Q: What does r2SCAN+SOC give for Au4CuSn3 intermetallic (Pmm2, #25)?
A: The volume per atom is 21.2 Å3/atom.

Q: What does WC give for the mercury zinc selenide HgZnSe2 (Cm, #8)?
A: The volume per atom is 26.2 Å3/atom.

Q: What does LDA give for W8Hg intermetallic (I4/mmm, #139)?
A: The volume per atom is 15.9 Å3/atom.

Task: estimate the r²SCAN result for ZrIr2Ga intermetallic (I4/mmm, #139).
Answer: volume per atom 15.8 Å3/atom

Q: What does PET-MAD-S 1.6 (machine-learned potential) give for GeSi2 (I-4m2, #119) ((001) in-plane biaxial strain of -2%)?
A: The volume per atom is 20.5 Å3/atom.

Task: estimate the SCAN+rVV10 result for boron nitride (P-6m2, #187) (uniaxially strained by +1.5% along [0001]).
Answer: volume per atom 8.9 Å3/atom
Experimentally, unstrained BN (F-43m) has a volume of 5.91 Å³/atom (diffraction).

Task: estimate the SCAN result for Mg6Ir2Au intermetallic (P-3m1, #164).
Answer: volume per atom 16.5 Å3/atom

Task: estimate the mBEEF result for MgLa2SiO6 (I4/m, #87) ((001) in-plane biaxial strain of +1.2%).
Answer: volume per atom 11.2 Å3/atom

Q: What does HSE06 give for CoNiCuSn2 intermetallic (P3m1, #156)?
A: The volume per atom is 15.5 Å3/atom.

Task: estimate the SOGGA result for Zr2AgAuZn2 intermetallic (P-6m2, #187) (at a pressure of 2.5 GPa).
Answer: volume per atom 16.7 Å3/atom

Q: What does HSE06 give for the tungsten palladium nickel germanide WPdNi2Ge2 (P4mm, #99)?
A: The volume per atom is 13.5 Å3/atom.

Task: estimate the PBEsol result for Ag10PtAu intermetallic (Fmmm, #69) ((100) in-plane biaxial strain of +3%).
Answer: volume per atom 17.1 Å3/atom

Q: What does LDA give for ZrAgGa5 (P4/mmm)?
A: The volume per atom is 17.3 Å3/atom.

Task: estimate the MACE-MPA-0 (machine-learned potential) result for the tin silicide SnSi (Cm, #8).
Answer: volume per atom 27.2 Å3/atom

Q: What does r²SCAN give for LiIrSe2 (P-3m1)?
A: The volume per atom is 18.1 Å3/atom.

Q: What does WC give for Ba3SrGe2Te8 (Pm, #6)?
A: The volume per atom is 36.1 Å3/atom.